DFT results

crystal & symmetry & case & observed & method & result \\
\hline
InMnO5Sr2 & Ima2 & - & - & r2SCAN+U & volume 15 Å³/atom \\
AsRb3Se4 & Pnma & - & - & DD-r2SCANH with spin-orbit coupling & computed band gap 3.1 eV \\
K2NaFeF6 & Fm-3m & - & - & DFT (r2SCAN) & volume 14 Å³/atom \\
BaSn3Sr2Zn3 & P-6m2 & - & - & DFT (r2SCAN) & formation energy -0.6 eV/atom \\
Co2NiSiW2 & Cmcm & - & - & DFT (r2SCAN) & volume 12 Å³/atom \\
CaCu2F8 & I422 & - & - & DFT (r2SCAN) & computed band gap 1.8 eV \\
ordered CoSn0.5Ge0.5S3 & P4_2cm & - & - & DFT (r2SCAN) & largest atomic moment 2.21 μB; magnetisation 0.00 T; lead of parallel spins over the best other order -136.5 meV per magnetic atom \\
Ti2Nb3Pt3B & P63/mcm & - & - & DFT (r2SCAN) & density 11.66 g/cm³; energy above competing phases 58 meV/atom; cohesive energy 6.52 eV/atom; states at Fermi level 0.93 per eV per atom \\
Co6Fe3Pr2Si9 & I4/mmm & - & - & DFT-PBEsol & volume 13 Å³/atom \\
MnO & Pbca & - & - & hybrid DFT (HSE06) & net magnetic moment 0.0 μB/atom \\
OsU & Pmma & - & - & DFT (r2SCAN) & density 19.99 g/cm³; cohesive energy 6.96 eV/atom; states at Fermi level 0.46 per eV per atom \\
fluorite-type CuAl2 & Fm-3m & - & CuAl2 (khatyrkite, I4/mcm): density 4.42 g/cm³ (calculated from X-ray cell, natural crystal with minor Zn) & DFT-PBE & density 4.03 g/cm³; energy above competing phases -39 meV/atom; cohesive energy 3.65 eV/atom; states at Fermi level 0.29 per eV per atom \\
CeCo4Mg & F-43m & - & - & DFT-PBE & net magnetic moment 0.6 μB/atom \\
In3Np & Pm-3m & - & - & DFT (r2SCAN) & volume 25 Å³/atom \\
BiFO & Pnma & - & BiFO (P4/nmm): volume 14.66 Å³/atom (diffraction) & r2SCAN+D4 & volume 14 Å³/atom \\
Al2Ti3S6Br6 & P-31m & - & - & r2SCAN+rVV10 & volume 23 Å³/atom \\
H5N & F-43m & - & - & DFT (r2SCAN) & computed band gap 4.8 eV \\
HBO2 & Pna21 & - & HBO2 (I, cubic, P-43n): density 2.486 g/cm³ & r2SCAN+rVV10 & density 2.73 g/cm³; cohesive energy 5.57 eV/atom \\
Hf3Ni3Sb4 & Cm & - & - & r2SCAN+rVV10 & shear modulus 63 GPa; Young's modulus 160 GPa \\
Fe2O3 & P-31c & - & Fe2O3 (R-3c): cohesive energy 2404.3 kJ/mol, or 4.9838 eV per atom (298 K); Fe2O3 (hematite, R-3c): density 5.26 g/cm³ (specific gravity) & DFT (r2SCAN) & density 5.05 g/cm³; energy above competing phases 108 meV/atom; cohesive energy 5.15 eV/atom \\
rhombohedral BiFeO3 & R3c & - & - & DFT-PBE & computed band gap 1.1 eV \\
GdSnZn & P3m1 & element: H & - & the filling of voids (a learned potential's choice of filling) & H atoms taken up per formula unit 1 \\
F6IrK2Na & Fm-3m & - & - & hybrid DFT (HSE06) & computed band gap 4.6 eV \\
RbCuZrS3 & Cmmm & - & RbCuZrS3 (Cmcm): band gap 1.44 eV (diffuse reflectance) & hybrid DFT (HSE06) & computed least direct gap 1.35 eV \\
AgBr5Cs2Pd & P4/mmm & - & - & r2SCAN+rVV10 & formation energy -1.2 eV/atom \\
Bi4GeTe7 & P-3m1 & - & band gap 0.21 eV (powder, temperature dependence of resistivity in the intrinsic region) & hybrid DFT (HSE06) & computed band gap 0.8 eV \\
Ba2OTe & P3_121 & - & Ba2OTe (P4/nmm): optical gap 3.0 eV (approximate value) & hybrid DFT (HSE06) & computed band gap 3.2 eV \\
orthorhombic CuFe2S3 & - & element: Fe & - & r2SCAN+U+V (U and V by linear response) & largest moment of an atom by r2SCAN+U+V 3.63 μB \\
AsHgTl & Pnma & - & - & r2SCAN+rVV10 & shear modulus 15 GPa; Young's modulus 42 GPa \\
BiNaO6Tc2 & Pmc2_1 & - & - & DFT (r2SCAN) & largest atomic moment 1.41 μB; magnetisation 0.00 T; lead of parallel spins over the best other order -255.6 meV per magnetic atom \\
AuMn2 & P6_222 & - & AuMn2 (I4/mmm): volume 15.76 Å³/atom (diffraction) & DFT (r2SCAN) & volume 16 Å³/atom \\
O4SrW & I-42m & - & - & hybrid DFT (HSE06) & computed band gap 6.2 eV \\